Calculated properties

r²SCAN run on InPd₄ (Imma) finished: cell volume per atom = 16 A^3/atom
r²SCAN run on HgLiNaTe₂ (I4̄m2) finished: cell volume per atom = 29 A^3/atom
PET-MAD-S 1.6 (machine-learned potential) run on Mn₈VW₃ (P3m1), -1.2% biaxial strain in the (0001) plane finished: cell volume per atom = 12 A^3/atom
PBEsol run on Ru₂N (I4₁/amd) finished: cell volume per atom = 11 A^3/atom
PBEsol run on RuPbO₃ (P6₃/mmc) finished: cell volume per atom = 12 A^3/atom
HSE06 run on CaTiIrGa (F-43m) finished: cell volume per atom = 17 A^3/atom
PET-OMat-S (machine-learned potential) run on LiSmSe2 (R-3m) finished: cell volume per atom = 24 A^3/atom
PBEsol run on PbPt₇ (Fm3̄m), +1% biaxial strain in the (110) plane finished: cell volume per atom = 16 A^3/atom
PET-OMat-S (machine-learned potential) run on V3Co2 (P4/mmm) finished: cell volume per atom = 12 A^3/atom
r²SCAN run on SrP₆ (Fddd), at 1 GPa finished: cell volume per atom = 20 A^3/atom
GAM run on CsCl-type InPd, +1.2% biaxial strain in the (110) plane finished: cell volume per atom = 19 A^3/atom
r2SCAN+D3(BJ) run on C₁₄H₄S₁₂ (P2₁) finished: cell volume per atom = 16 A^3/atom [expt.: volume = 16.21 Å³/atom (210 K, diffraction)]
PET-OMat-S (machine-learned potential) run on GaAlIn₂Sc₈ (Imm2), +1.5% biaxial strain in the (100) plane finished: cell volume per atom = 23 A^3/atom
PBEsol run on ThZrTiO6 (Cm), +1.6% uniaxial strain along [100] finished: cell volume per atom = 14 A^3/atom
PBEsol run on Bi₂CoZr₃Hf₃ (P6̄2m), -1% biaxial strain in the (0001) plane finished: cell volume per atom = 21 A^3/atom
r2SCAN+D3(BJ) run on TiPt₃TeSe₇ (Cm) finished: cell volume per atom = 23 A^3/atom
SevenNet-l3i5 (machine-learned potential) run on BiNi₆Sc (P4/mmm) finished: cell volume per atom = 13 A^3/atom
HSE06 run on PtRu₃ (Imm2) finished: cell volume per atom = 14 A^3/atom
r²SCAN run on Yb2O2S (P-3m1) finished: cell volume per atom = 15 A^3/atom
r²SCAN run on La4PdPS2 (P2/m) finished: cell volume per atom = 27 A^3/atom
r2SCAN+D3(BJ) run on TiCaH₅ (Imma) finished: cell volume per atom = 11 A^3/atom
r2SCAN+rVV10 run on BPH₅Br (Cmc2₁) finished: cell volume per atom = 14 A^3/atom
PET-OMat-S (machine-learned potential) run on Pt4CuZn3 (I4/mmm), +1.5% biaxial strain in the (110) plane finished: cell volume per atom = 15 A^3/atom
PBEsol run on Ga₄CoRu₃La₂ (P4̄m2) finished: cell volume per atom = 18 A^3/atom